Computed values

Crystal; Symmetry; Case; Method; Remark; Result; experiment
WMoO6; Cmmm; -; MACE-MPA-0 (machine-learned potential); -; "G_VRH 91.60 GPa; aggregate Young's modulus Y (VRH) 229.6 GPa; ν_VRH 0.253; aggregate compressional wave velocity VP 7.450 km s⁻¹; S-wave velocity of the polycrystalline material 4.282 km s⁻¹; ΘD (elastic) 566.5 K"; -
TiMo2TaSi4; Pmm2; (100) plane strained biaxially by +2.4%; SevenNet-0 (machine-learned potential); -; atomic volume 15.6 Å³/atom; -
Y3NiAl3Ge2; P-62m; -; DFT-PBEsol; -; "unit cell dimension a 6.879 Å; lattice constant c 4.129 Å; density 5.413 g cm⁻³; nearest-neighbor distance averaged over all atoms 2.685 Å"; a = 6.948, c = 4.157 Å (diffraction)
orthorhombic antimony selenide; -; -; DD-RSH-CAM; -; calculated direct band gap 1.370 eV; smallest direct gap = 1.17 eV (orthorhombic, 298 K)
SrHg2Ga2; P4/nmm; -; DFT-r2SCAN; -; "density 8.781 g cm⁻³; nearest-neighbor distance averaged over all atoms 2.844 Å; unit cell dimension a 4.567 Å; lattice constant c 11.39 Å; average distance from the Hg site to the atoms in its nearest-neighbour shell 2.739 Å"; -
Pd2MnGa; Fm-3m; -; MACE-MPA-0 (machine-learned potential); -; atomic volume 15.0 Å³/atom; -
Mg3Sn2Se2Te3; C2/m; -; DFT-PBEsol; -; atomic volume 26.0 Å³/atom; -
MnPt3Ni12; P4/mmm; -; DFT-r2SCAN; -; K0 212 GPa; -
Hf3SSe3Te2; Cm; uniaxially strained by -1.5% along [010]; r2SCAN+rVV10; -; "density of states within about 0.2 eV of the Fermi energy 0.066 states/eV per atom; energy difference ΔE with respect to the unstrained lattice 2.205 meV/atom; uniaxial stress σ (positive in tension) -1.580 GPa"; -
AlCoSe3; Cmc21; -; PET-OMat-S (machine-learned potential); -; E_f -0.47 eV/atom; -
ScHfNi4Al2; P-6m2; -; WC; -; atomic volume 14.1 Å³/atom; -
ordered Al2.5In0.5NAs2; P3m1; -; DFT-r2SCAN; -; E_f -0.41 eV/atom; -
Pb3MgSnSe5; R-3m; R-3m-ordered, unlike-pair fraction 33%; DFT-r2SCAN; -; electron effective mass m* 0.26 mₑ; -
ordered Zr0.8Ti0.2Zn; P4/mmm; -; AM05; -; "reflectance at 589 nm 57.67 %; refractive index n (λ = 589 nm) 3.351; extinction coefficient at 589 nm 3.569; refractive index n (λ = 193 nm) 1.993; extinction coefficient at 193 nm 1.813"; -
Ti3Pt4; I4/mmm; -; DFT-PBEsol; -; E_f -0.82 eV/atom; -
CuGa2PSe2; I-4m2; -; DFT (LDA); -; E_f -0.45 eV/atom; -
rubidium tetrachloroaurate; P2_1/c; -; optB88-vdW; -; atomic volume 29.2 Å³/atom; RbAuCl4 (C2/c): volume = 29.33 Å³/atom (diffraction)
rhombohedral aluminum carbide; R-3m; -; mBJ; doubtful; electron effective mass m* 0.39 mₑ; -
ordered In0.75Al0.25As; R-3m; -; PET-OMat-S (machine-learned potential); -; atomic volume 22.5 Å³/atom; -
C3Te8; P-1; -; r2SCAN+D3(BJ); -; atomic volume 29.5 Å³/atom; -
Nb2Ga; I4/mmm; -; MS0; -; E_f -0.25 eV/atom; -
RuPt3; P4/nmm; -; DFT-PBEsol; -; atomic volume 14.6 Å³/atom; -
Fe7Ir; I4/mmm; -; SevenNet-0 (machine-learned potential); -; atomic volume 12.3 Å³/atom; -
bismuth niobate; P-1; (010) plane strained biaxially by -0.5%; DFT-PBEsol; doubtful; harmonic average of the effective mass of holes over crystal directions 1.265 mₑ; -
ordered GaP0.5As0.25Sb0.25; P3m1; (0001) plane strained biaxially by +3%; DFT-r2SCAN; -; εzz (z normal to the (0001) plane) -1.024 %; -
Hf2Ti2SnS10; C2/m; +2.4% biaxial strain in (100), no Poisson relaxation; vdW-DF-cx; -; calculated bandgap energy 0.40 eV; -
Mg2Hg3ZnS6; P3m1; -; DFT-PBEsol; -; minimum optical phonon frequency ω_min at the Γ point (imaginary modes negative) 18.32 cm^-1; -
MgHF; Pmn2_1; -; WC; doubtful; electron effective mass m* 0.75 mₑ; -
Bi4As2S3; P-3m1; -; SevenNet-l3i5+D3(BJ) (machine-learned potential); -; "G_VRH 21.73 GPa; aggregate Young's modulus Y (VRH) 56.24 GPa; elastic stiffness coefficient c11 86.15 GPa; elastic stiffness coefficient c12 32.93 GPa; elastic stiffness coefficient c13 35.03 GPa; elastic stiffness coefficient c33 48.19 GPa"; -
ordered In0.25Al0.5Ga0.25Sb0.75As0.25; Pm; (001) plane strained biaxially by +1%; DFT-r2SCAN; -; "longest Ga bond length in the first coordination shell 2.717 Å; εzz (z normal to the (001) plane) -0.616 %"; -
MoWCoNi2Si4; C2; at 12 GPa; DFT-PBEsol; -; density of states within about 0.4 eV of the Fermi energy 0.489 states/eV per atom; -
ordered K0.6Li0.4NbO3; P4/mbm; (110) plane strained biaxially by +1.5%; DFT-r2SCAN; -; electron effective mass m* 0.54 mₑ; -